DFT results

With G0W0 from r2SCAN, we obtain for β-NaFeO2-type GaLiS2 (start: r²SCAN) a lowest direct r2SCAN+G0W0 bandgap of 4.95 eV and a difference between the direct and fundamental band gaps (G0W0 from r2SCAN) of 0.00 eV. Experiment gives GaLiS2 (Pna21) a band gap of 4.15 eV (orthorhombic Pna21, single crystal, optical absorption).